Simulation summary

Formula  Space group  Case  Theory  Remark  Result  experiment
1T-SnSe2  -  nanosheet, 4L  HSEsol  -  IP 6.4 eV  -
tetragonal ordered Sc0.5Al0.5N (001) surface  I4_1/amd  thickness t = 8.4 Å  RPBE  doubtful: it includes the strain energy of another functional's geometry  E_surf 1.1 J m-2  -
rhombohedral ordered Ta0.5Nb0.5  R-3m  -  DFT (PBE)  -  electronic density of states near the Fermi level (within about 0.4 eV) 1.299 states/eV per atom  -
monoclinic ordered In0.5Ga0.5AlO3  Cm  -  DFT-LDA  doubtful: the cell and its end members may not have kept one structure  mixing enthalpy with respect to C2/m GaAlO3 and C2/m InAlO3 49.82 meV per atom  -
hexagonal BN  P-6m2  -  rev-vdW-DF2  -  E_form -1.4 eV/atom  BN (phase not stated): formation enthalpy -254.4 kJ/mol (298 K)
orthorhombic Co3NiB2  Fmm2  -  DFT (PBEsol)  -  calculated density 8.511 g/cm^3; mean NN distance 2.095 Å; lattice parameter along the a axis 4.135 Å; b-axis lattice constant 6.979 Å; lattice parameter c 6.953 Å; average bond length from Co to its 15 closest atoms 2.429 Å  -
triclinic MoReS2Se2  P1  neutral selenium vacancy (site 4 of 4), 24-atom cell, μi = μi(pure element)  PET-MAD-S 1.6 (machine-learned potential)  doubtful: it includes the strain energy of another functional's geometry  E_f 1.3 eV  -
SrGaAl  P-6m2  -  PBEsol+D3(BJ)  -  electronic density of states near the Fermi level (within about 0.4 eV) 0.518 states/eV per atom  -
orthorhombic ordered TlGaSe0.5Te0.5S  Pma2  -  DFT (PBE)  doubtful: it includes the strain energy of another functional's geometry  mixing enthalpy with respect to Pma2 Tl2Ga2SeTe3 and Pma2 Tl2Ga2SeS3 13.57 meV per atom  -
FePd  P63/mmc  (10-10) surface, 4.6 Å film  DFT (PBE)  doubtful: it includes the strain energy of another functional's geometry  E_surf 1.5 J m-2  -
L12 LiAl3 (111) surface  -  thickness t = 16.3 Å  r2SCAN meta-GGA  -  calculated bandgap energy 0.0 eV  -
PtPdSi2  P21/m  (001) surface, 18.2 Å film  r2SCAN meta-GGA  -  WF 4.8 eV  -
RuIrO4  P-421m  neutral Ir vacancy, 24-atom cell  r2SCAN meta-GGA  -  average outward displacement of the defect's nearest neighbors 0.154 Å; largest displacement magnitude among host-lattice atoms 0.234 Å  -
zinc-blende GaAs (110) surface  -  thickness t = 8.2 Å  HSE06@PBE  -  calculated direct gap Eg,dir 1.739 eV  bulk GaAs (zincblende, F-43m): band gap 1.42 eV (300 K, spectroscopic ellipsometry)
hexagonal WSeS  P-6m2  -  PBE+D3(BJ)  -  lattice parameter along the a axis 3.214 Å; lattice parameter c 12.46 Å  -
2H-MoSe2  -  neutral molybdenum-on-selenium antisite, 24-atom supercell at +3.6% equibiaxial strain parallel to (0001), Mo-rich growth conditions  PET-OMat-S (machine-learned potential)  doubtful: it includes the strain energy of another functional's geometry  E_f 3.7 eV  -
CsMgCl3  P63/mmc  Br substituting for Cl, 1 in 18  TPSS  -  calculated maximum bandgap in the neighbourhood of the Fermi energy 5.569 eV; calculated gap between the highest occupied and lowest unoccupied levels 5.569 eV  undoped CsMgCl3 (P63/mmc): band gap 8.5 eV
orthorhombic HfTi2VO8  Cmm2  substitutional chromium impurity at the titanium site (site 2 of 2), 1 of 4 replaced  DFT (PBEsol)  -  energy of substitution 3.1 eV  -
rhombohedral NiAl6  R-3m  -  DFT (PBEsol)  -  lattice parameter along the a axis 2.822 Å; lattice parameter c 45.79 Å; calculated density 3.478 g/cm^3; mean NN distance 2.663 Å; shortest nearest-neighbor distance 2.450 Å  -
sapphire (Al2O3)  -  -  DFT (PBEsol)  -  E_form -3.1 eV/atom  formation enthalpy -1674 kJ/mol (Cr2O3 type, 298 K)
cubic ordered AlSb0.75As0.25  P-43m  substitutional zinc impurity at the aluminum site, 1 of 16 replaced  r2SCAN meta-GGA  doubtful: it includes the strain energy of another functional's geometry  energy of substitution 0.8 eV  -
orthorhombic YScInN3 (010) surface  Imm2  thickness t = 4.7 Å  DFT-LDA  -  CBM depth below vacuum 2.8 eV  -
tetragonal ordered Al0.5In0.5 (101) surface  P4/mmm  thickness t = 10.3 Å  DFT (PBE)  -  calculated bandgap energy 0.0 eV  -
BiSbTe3  -  neutral antimony-on-bismuth antisite in a sheet, 35 atoms/cell  DFT (PBE)  -  calculated maximum bandgap in the neighbourhood of the Fermi energy 0.704 eV; calculated gap between the highest occupied and lowest unoccupied levels 0.704 eV  -